DFT results

DFT-PBEsol run on cubic BaSi₂, +0.5% [001] uniaxial strain finished: cell volume per atom = 25 Å3/atom; vs observed: unstrained BaSi2 (P-3m1): volume 25.20 Å³/atom (diffraction)
DFT-HSE06 run on KLi2F3 [I4/mmm] finished: cell volume per atom = 12 Å3/atom
DFT-PBEsol run on LaInSe2 [Amm2] finished: cell volume per atom = 25 Å3/atom
DFT-r2SCAN run on MgTi5 [P-6m2], at 10 GPa finished: cell volume per atom = 17 Å3/atom